InAlN2 (P3m1), at 20 GPa
functional: DFT-PBEsol
volume change: -9.589 %

PtZrS<sub>4</sub> (P2/m), +3% axial strain in the [010] direction
functional: HSE03
remark: doubtful: it includes the strain energy of another functional's geometry
E<sub>strained</sub> − E<sub>unstrained</sub>: 7.257 meV/atom

K2PbSnO3 (C2), +1% biaxial strain in the (001) plane
functional: LAK
remark: doubtful: it includes the strain energy of another functional's geometry
E<sub>strained</sub> − E<sub>unstrained</sub>: -1.220 meV/atom

Sb4S3Se3, sheet
functional: DFT-PBE
remark: doubtful
CBM depth below vacuum: 4.55 eV

SrLaFeTiO6 (F-43m)
functional: DFT-r2SCAN
E<sub>f</sub>: -3.12 eV atom⁻¹

Ag<sub>2</sub>CuBN<sub>2</sub> (I4/mmm)
functional: DFT-PBEsol
volume: 13.2 Å³ per atom

HoCoIn (Pnma)
functional: DFT-PBE
lattice constant a: 6.969 angstrom
unit cell dimension b: 4.047 angstrom
cell parameter along the c axis: 8.453 angstrom

ordered GaP<sub>0.125</sub>As<sub>0.875</sub> (Pm)
functional: DFT-HSE06
theoretical E<sub>g</sub>: 1.19 eV

AgAu<sub>2</sub>Co (C2/m)
functional: revPBE
theoretical E<sub>g</sub>: 0.00 eV

Al<sub>2</sub>Se<sub>3</sub> (R3), (0001) biaxial strain, ε = +0.75%
functional: GLLB-SC
conduction-band effective mass: 0.22 m_0

VAg<sub>3</sub>O<sub>4</sub> (C2/c), (001) biaxial strain, ε = -1.5%
functional: PET-OMAD-S+D3(BJ) (machine-learned potential)
E<sub>strained</sub> − E<sub>unstrained</sub>: 1.303 meV/atom
average in-plane normal stress (+ tensile, − compressive): -1.041 GPa

cubic CsI
functional: DFT-PBE
static relative permittivity: 9.3
lab value: static permittivity 6.59

SiSe2 (Ibam)
functional: PBE+D3(BJ)
first-shell Si bond distance (max.): 2.297 angstrom

BN (Fmm2), +1% axial strain in the [010] direction
functional: DFT (LDA)
theoretical min. direct gap: 4.362 eV
lab value: BN (hexagonal (h-BN), P63/mmc): smallest direct gap 6.4 eV (film, 300 K, photocurrent spectroscopy)

Mn<sub>3</sub>GeC (Pm-3m)
functional: DFT-PBEsol
remark: doubtful: it includes the strain energy of another functional's geometry
E<sub>f</sub>: -0.14 eV atom⁻¹

tetragonal Bi₂FeAlO₆ (P4/mmm), at 12 GPa
functional: revPBE
remark: doubtful
maximum atom-resolved spin moment: 2.130 μ_B

SnZnLi<sub>2</sub>S<sub>4</sub> (I-4)
functional: DFT-r2SCAN
conduction-band effective mass: 0.41 m_0

BiScSe<sub>2</sub>Te (R3m)
functional: DFT-PBEsol
theoretical E<sub>g</sub>: 0.68 eV

YPbPS (P4/mmm), -3% biaxial strain in the (001) plane
functional: r2SCAN+rVV10
remark: doubtful
density of states within about 0.2 eV of the Fermi energy: 0.039 states/eV per atom

cubic SnBaO<sub>3</sub> (Pm-3m)
functional: DFT-PBE
volume: 14.7 Å³ per atom
lab value: volume 13.87 Å³/atom (diffraction)

ordered Hf<sub>0.75</sub>Ti<sub>0.25</sub>C (Cmmm)
functional: DFT-r2SCAN
theoretical E<sub>g</sub>: 0.00 eV

VZrO<sub>4</sub> (P-3m1)
functional: DFT (LDA)
density of states within about 0.2 eV of the Fermi energy: 0.463 states/eV per atom
electron spin polarization in an energy window around E<sub>F</sub>: 99.93 %
maximum atom-resolved spin moment: 0.901 μ_B

Sr2HfTiO6 (P4/mmm), at 8 GPa
functional: DFT-PBE
conduction-band effective mass: 0.63 m_0

Ba3ZrSn2O9 (P4/mmm), -0.5% uniaxial strain along [001]
functional: DFT-PBEsol
volume: 14.3 Å³ per atom